Calculated properties

At the DFT (r2SCAN) level, La3ScN2O3 [Cm] shows a volume of 17.7 Å³/atom.

According to PET-OMat-S (machine-learned potential), CoPt2Ni [R-3m] has a volume of 13.5 Å³/atom.

According to SevenNet-0 (machine-learned potential), MgHgSi2As4 [Ama2] has a volume of 25.2 Å³/atom.

At the DFT-PBEsol level, PdAuSnSb [P3m1] shows a volume of 21.3 Å³/atom.

According to MACE-MPA-0 (machine-learned potential), Sc8SeS5 [Immm] has a volume of 19.4 Å³/atom.

At the hybrid DFT (HSE06) level, NaYSSe [R3m] shows a volume of 24.1 Å³/atom.

According to r2SCAN+rVV10, Ba2NiF6 [P-3m1] has a volume of 14.1 Å³/atom.

According to DFT-PBEsol, NaSi5Ge [Cmc21] has a volume of 19.3 Å³/atom.

At the SevenNet-l3i5 (machine-learned potential) level, AcLaTl2TeSe3 [Pm] shows a volume of 35.8 Å³/atom.

According to DFT-PBEsol, ZnTe [C222] has a volume of 25.0 Å³/atom. In experiments on ZnTe (F-43m), the volume is 28.08 Å³/atom (diffraction).

At the SevenNet-l3i5 (machine-learned potential) level, MgV2O6 [C2/c] shows a volume of 14.4 Å³/atom. Experimentally, MgV2O6 (C2/m) has a volume of 11.28 Å³/atom (diffraction).

At the DFT (r2SCAN) level, WCo3Al2 [P4/mmm] shows a volume of 11.7 Å³/atom.

At the B3PW91 level, Rb6TeSF2 [Fm-3m] shows a volume of 32.9 Å³/atom.

According to r2SCAN+D3(BJ), HfSnS2Te2 [P2/m] has a volume of 27.5 Å³/atom.

At the hybrid DFT (HSE06) level, Sr3CaAl4O10 [P1] shows a volume of 12.3 Å³/atom.

At the DFT (r2SCAN) level, SrYAu2Zn2 [P-3m1] shows a volume of 22.9 Å³/atom.